DFT results

Calculations on ThCr2Si2-type BaNi₂As₂ with r2SCAN meta-GGA yield a shear modulus of 29 GPa and a Young's modulus of 76 GPa.

With r2SCAN+D4, we obtain for Cl₂·H₂O in P2/c a net magnetic moment of 0.00 μB/atom.

With r2SCAN meta-GGA, we obtain for the Mg-Ag-Zn compound MgAg₂Zn in Fm3̄m a volume of 16.6 Å³/atom. Measurements on it find a volume of 16.78 Å³/atom (diffraction).

With r2SCAN meta-GGA, we obtain for BaZnSn in P4/nmm a density of 5.82 g/cm³, a cohesive energy of 2.85 eV/atom and a states at Fermi level of 0.164 per eV per atom.

With r2SCAN meta-GGA, we obtain for Pa₂Mo₂O₁₁ (protactinium molybdenum oxide) in C2/m a density of 4.71 g/cm³, an energy above competing phases of 14 meV/atom and a cohesive energy of 6.54 eV/atom.

With r2SCAN meta-GGA, we obtain for the Ho-Ga-Al compound HoGaAl in P6̄m2 (remark: 4f levels left out) a calculated band gap of 0.00 eV.

With r2SCAN meta-GGA, we obtain for La₃TlAs (lanthanum thallium arsenide) in Cmcm a volume of 34.4 Å³/atom.

With r2SCAN meta-GGA, we obtain for the Ho-Sc-Pd compound HoScPd in Pnma (remark: 4f levels left out) a calculated band gap of 0.00 eV.

With r2SCAN meta-GGA, we obtain for the La-Pd-Ga compound LaPd₂Ga₃ in P6/mmm a ratio of the density of states at the Fermi level to its mean on the emptier side of 1.20 and a mean density of states on the emptier side of 0.31 per eV per atom.

With r2SCAN meta-GGA, we obtain for Ce2U4Co9B4 in P6/mmm a net magnetic moment of 0.24 μB/atom.

Calculations on RbPoF₅ in Ima2 with r2SCAN meta-GGA yield a calculated band gap of 5.60 eV.

Calculations on MgCu2-type YFe₂ with r2SCAN meta-GGA yield a density of 6.68 g/cm³, a cohesive energy of 4.44 eV/atom and a states at Fermi level of 1.136 per eV per atom.

Calculations on Sb₄Si₃S₁₂ in P23 with r2SCAN meta-GGA yield a net magnetic moment of 0.00 μB/atom.

With DFT (PBE), we obtain for U₂IrC₂ (uranium iridium carbide) in I4/mmm a net magnetic moment of 0.00 μB/atom.

With r2SCAN, on the structure from r2SCAN+rVV10, we obtain for Rb₂Ag₂SiS₄ in Fddd an electronic permittivity in r2SCAN of 4.34.

Calculations on CaMn₃O₆ (calcium manganese oxide) in C2/c with r2SCAN+U yield a formation energy of -2.23 eV/atom.

Calculations on CaIF in P4/nmm with HSE06 hybrid DFT yield a calculated least direct gap of 5.35 eV.

With r2SCAN+U, we obtain for FeHf(PO₄)₂ in C2/m a density of 4.85 g/cm³ and an energy above competing phases of 17 meV/atom.

With r2SCAN+rVV10, we obtain for La4MgZnSi4 in P4/m a density of 5.10 g/cm³, an energy above competing phases of 67 meV/atom, a cohesive energy of 4.65 eV/atom and a states at Fermi level of 0.41 per eV per atom.

With DFT (PBE), we obtain for AgPS₃ in C2/m a calculated least direct gap of 1.67 eV.

Calculations on AgSbP₂Se₆ in P3̄1c with r2SCAN+rVV10 yield an energy given off on taking up O2 of 5.73 eV per molecule and a mass that the first step takes up as O2 of 10.2 %.

Calculations on Ba₂MgPuO₆ (barium magnesium plutonium oxide) in Fm3̄m with r2SCAN meta-GGA (remark: the magnetic order is undecided) yield a net magnetic moment of 0.00 μB/atom.

With r2SCAN meta-GGA, we obtain for the Rb-Au-Sn compound Rb₃Au₃Sn₂ in R3̄m a density of 5.81 g/cm³, a cohesive energy of 2.72 eV/atom and a states at Fermi level of 0.231 per eV per atom.

With r2SCAN+rVV10, we obtain for CrTiBr₆ (chromium titanium bromide) in P3̄1c a density of 4.36 g/cm³, an energy above competing phases of 5 meV/atom and a cohesive energy of 3.45 eV/atom.